First-principles data

1. ordered In₀.₅Al₀.₅P (Pmmn): hybrid DFT (HSE06) calculated bandgap 0.0 eV; vs experiment: In0.5Al0.5P (alloy, F-43m): smallest direct gap = 2.69 eV (film, 5 K)
2. Be2TeO (Cm): DFT (r2SCAN) calculated bandgap 2.5 eV
3. Ir₂Ni intermetallic (Immm): DFT (PBEsol) calculated bandgap 0.0 eV
4. Ga₂Mg₂S₃Te₂ (P-3m1), using the Mg₂Al₂S₃Te₂ cell parameters: DD-r2SCANH calculated bandgap 2.4 eV
5. Al₃PSb₂ (P3m1): hybrid DFT (HSE06) calculated bandgap 1.0 eV
6. Al4N2PSb (Pm), +0.5% uniaxial strain along [001]: DFT (PBEsol) calculated bandgap 0.0 eV
7. In3Ga5P8 (R3m): hybrid DFT (HSE06) calculated bandgap 1.7 eV
8. Cs2SeI4 (I4/mmm): hybrid DFT (HSE06) calculated bandgap 2.6 eV
9. GeHfSi₃W (P4mm): WC calculated bandgap 0.0 eV
10. ZnCdAt4 (P2221), +5.4% shear strain between [010] and [001]: hybrid DFT (HSE06) calculated bandgap 2.6 eV
11. AlB2-type HfB2 (P6/mmm), -1.5% uniaxial strain along [11-20]: DFT (PBEsol) calculated bandgap 0.0 eV; vs experiment: unstrained HfB2 (P6/mmm): band gap = 0 eV (a metal, no gap)
12. barium zinc fluoride Ba₂ZnF₆ (P-3m1): mBEEF calculated bandgap 6.9 eV
13. copper zinc aluminum sulfide CuZn₂AlS₄ (I-4): hybrid DFT (HSE06) calculated bandgap 3.0 eV
14. S₂SeZn₃ (Pmn2₁): LAK calculated bandgap 2.6 eV
15. ordered Mg₀.₇₅Zn₀.₂₅Se (Amm2), +2% equibiaxial strain in (010): hybrid DFT (HSE06) calculated bandgap 3.0 eV
16. cadmium lead sulfide Cd₄PbS₅ (R3m), using the Cd₄HgS₅ cell parameters: r2SCAN+rVV10 calculated bandgap 1.6 eV
17. scandium aluminum nitride Sc₂AlN₃ (Immm), +3.6% [010] uniaxial strain: hybrid DFT (HSE06) calculated bandgap 1.6 eV
18. CoPdCu2N (P4/mmm): WC calculated bandgap 0.0 eV
19. lithium lead nitride LiPbN (P6₃mc): r2SCAN+D3(BJ) calculated bandgap 1.4 eV
20. silver mercury tin sulfide Ag₂HgSnS₄ (I-42m): HISS calculated bandgap 1.5 eV; vs experiment: Ag2HgSnS4 (orthorhombic): band gap = 1.45 eV (77 K)
21. Ti₃FeRh₂ intermetallic (P4/mmm): HSEsol calculated bandgap 0.0 eV
22. zinc aluminum sulfide (P-42m), using the ZnAl₂Se₄ cell parameters: DFT (PBEsol) calculated bandgap 2.2 eV; vs experiment: unstrained ZnAl2S4 (spinel, Fd-3m): band gap = 3.42 eV
23. CrRh₅ intermetallic (Cmmm): DFT (PBEsol) calculated bandgap 0.0 eV
24. Au₂CdSSeSnTe₂ (Cm): DFT (PBEsol) calculated bandgap 0.0 eV